compound	symmetry	system	theory	remark	mean atomic volume [Å³ per atom]	experiment
C₁₂H₁₀Cl₂HgN₂O₄	P1̄	-	SevenNet-0+D3(BJ) (machine-learned potential)	doubtful: it relaxed to a cell whose proportions differ from the given one's by over 8%	11.6	volume = 11.63 Å³/atom (298 K, diffraction)
Al₅AsN₃P	R3m	at 15 gigapascals	PET-MAD-S 1.6 (machine-learned potential)	-	12.4	-
Hg₃Pb₄S₆Se	R3m	-	PET-OMat-S (machine-learned potential)	-	32.3	-
Pb2B2SiO7	P-421m	-	DFT-PBEsol	-	11.5	-
simple cubic bismuth	-	-	vdW-DF3-opt2	-	34.5	Bi (R-3m): volume = 35.38 Å³/atom (diffraction)
copper(I) tetrabromoaluminate (CuAlBr₄)	I4̄	-	DFT-HSE06	-	32.0	CuAlBr4 (P-42c): volume = 29.04 Å³/atom (293 K, diffraction)
CdInGaGeN4	I-4	-3% uniaxial strain along [100]	DFT-PBEsol	-	13.1	-
GaIrSrTi	F4̄3m	-	DFT-r2SCAN	-	18.0	-
Co₄CuNiPt₄	Cm	at 1.5 gigapascals	DFT-r2SCAN	-	12.9	-
Al₇As₈Sb	Pmm2	-	DFT-PBEsol	-	24.0	-
AlB2-type plutonium diboride	P6/mmm	+2% [0001] uniaxial strain	PET-OMat-S (machine-learned potential)	not the ground state	11.4	unstrained PuB2 (P6/mmm): volume = 11.57 Å³/atom (diffraction)
AsGa₄PSb₂	Amm2	at 1 gigapascals	B3PW91	-	24.9	-